Simulation summary

Crystal	Space group	System	experiment	Theory	Remark	Result
ordered Mo₂Si₀.₇₅Ge₀.₂₅	P422	-	-	DFT (r2SCAN)	-	DOS within ~0.4 eV of EF 0.720 states/eV per atom; largest normal-mode wavenumber at the simulation cell's Brillouin-zone center 471.5 cm⁻¹; formation energy referenced to the I4/mcm phases of Mo₂Si and Mo₂Ge 5.643 meV atom⁻¹
TeSe₂	C2	[010] axis strained by -3%, remaining dimensions unchanged	-	r2SCAN+D3(BJ)	without LO-TO splitting	ω_max(Γ) 200 cm⁻¹
Ba₂CaS₃	Immm	-	-	DFT-PBEsol	-	formation energy per atom -2.11 eV per atom
CaPtAs	P-6m2	-	-	BLYP	doubtful	average band velocity magnitude at EF 5.950 10⁵ m/s
Zr₃Ti₃Ga₂P	P-62m	-	-	hybrid DFT (HSE06)	-	DOS within ~0.2 eV of EF 0.440 states/eV per atom
CrCu₃Te₃Se	R3m	-	-	DFT-PBEsol	-	DOS within ~0.4 eV of EF 0.393 states/eV per atom; spin polarization P close to the Fermi level 80.80 %; G_VRH 16.70 GPa; Young's modulus E in the Hill approximation 42.85 GPa; largest normal-mode wavenumber at the simulation cell's Brillouin-zone center 305.9 cm⁻¹; max. atomic spin moment ms 1.418 μ_B
YScPt₄Zn₆	Immm	-	-	HSEsol	-	DOS within ~0.4 eV of EF 0.400 states/eV per atom
Mg₂ScNbO₆	Fm-3m	-	-	DFT (r2SCAN)	-	me* 0.32 mₑ
Mo₆B₃C	Amm2	-	-	HSE12	-	calculated E_gap 0.00 eV
CsAgCdO₂	C2/m	-	-	hybrid DFT (HSE06)	-	⟨d⟩ from the Ag site to its 4 NNs 2.626 Å
Pb5GeSe6	C2/m	-	-	DFT (r2SCAN)	-	formation energy per atom -0.57 eV per atom
Ti₂Cd	I4/mmm	-	volume 18.36 Å³/atom (diffraction)	DFT (r2SCAN)	-	average volume per atom 18.2 Å³ per atom
Sc₃In₂AlN₆	P2/m	-	-	PET-OMAD-S (machine-learned potential)	-	average volume per atom 11.2 Å³ per atom
YCo₂SiAs	I4mm	in the unit cell of YCo₂SiP	-	DFT-PBEsol	-	lowest zone-center optical phonon frequency (negative if imaginary) 186.3 cm⁻¹
ordered Si₀.₈₇₅Sn₀.₁₂₅	I-42m	-	-	DFT (r2SCAN)	without LO-TO splitting	ω_max(Γ) 506 cm⁻¹
AgCuCdGeSe₂S₂	C2	-	-	DFT (r2SCAN)	-	theoretical density 5.241 g/cc; mean nearest-neighbour distance 2.368 Å; a 8.060 Å; length of lattice vector b 11.11 Å; cell parameter along the c axis 5.708 Å; β (conventional cell) 134.2 degrees
Y₂Se₂Te	Immm	in the unit cell of Sc₂Se₂Te	-	rSCAN	-	calculated direct gap Eg,dir 1.678 eV
InY4Zn2Al	R-3m	-	-	HISS	-	average volume per atom 24.0 Å³ per atom
ordered Mg₀.₇₅Cd₀.₂₅Se	R-3m	-	-	PET-OMAD-S (machine-learned potential)	-	formation energy per atom -1.05 eV per atom
beta-SrAl₂O₄	P6₃22	-	-	MACE-MPA-0 (machine-learned potential)	-	lowest zone-center optical phonon frequency (negative if imaginary) -108.3 cm⁻¹
Ag₁₀PtAu	Fmmm	under biaxial strain of +3% in the (100) plane, other dimensions fixed	-	EAM (force field)	-	lowest zone-center optical phonon frequency (negative if imaginary) 35.43 cm⁻¹
CdZn3S2Se2	Amm2	-	-	vdW-DF3-opt1	-	average volume per atom 22.2 Å³ per atom
MgRhZn	Imma	-	-	MACE-MPA-0 (machine-learned potential)	-	bulk modulus B 96 GPa
antiperovskite Sr₃SnO	-	(001)-plane biaxial strain: -1.2%	-	DFT (LDA)	-	lowest zone-center optical phonon frequency (negative if imaginary) 83.63 cm⁻¹